Calculated properties

[HSE06@PBE] TaYO4 [P21], (100)-oriented surface, t_film = 10.2 Å: theoretical band gap = 4.81 eV [measured: bulk TaYO4 (phase not stated): optical gap 5.0 eV (luminescence excitation spectrum)]
[HSE06@PBE] w-BN [P63mc]: theoretical band gap = 6.60 eV [measured: BN (phase not stated): band gap 6.0 eV]
[LDA] SnHfS4 [C2/m], sheet, number of layers: 3 (remark: doubtful: the gap is so narrow that the bands may be crossed or inverted): theoretical band gap = 0.08 eV
[PBEsol] Mo2C [Pbcn]: theoretical band gap = 0.00 eV [measured: band gap 0 eV (alpha-Mo2C, orthorhombic, a metal, no gap)]
[PBE0@PBE] ZnO [P42/mnm]: theoretical band gap = 3.41 eV [measured: ZnO (phase not stated): band gap 3.4 eV (bulk, experimental value)]
[PBE] BiNbLi2O6 [R-3]: theoretical band gap = 1.26 eV
[LDA] NbTiN2 [I41/amd], (001)-oriented surface, t_film = 10.7 Å: theoretical band gap = 0.00 eV
[rev-vdW-DF2] ordered PtS0.5Se1.5 [Cm]: theoretical band gap = 0.00 eV
[non-SCC DFTB+LJ (tight binding)] 3R-MoS2 [R3m], sheet, 2 layers: theoretical band gap = 1.80 eV
[HSE06] SrRbCO3F [P-6m2], (11-20)-oriented surface, t_film = 13.2 Å: theoretical band gap = 5.13 eV
[PBE] GaInS3 [Cm], (010)-oriented surface, t_film = 5.7 Å: theoretical band gap = 1.31 eV [measured: bulk GaInS3 (P61): band gap 2.73 eV (imaging spectroscopic ellipsometry)]
[LDA (VWN)] ReMoS4 [Pmmn], sheet, 1 monolayer: theoretical band gap = 0.00 eV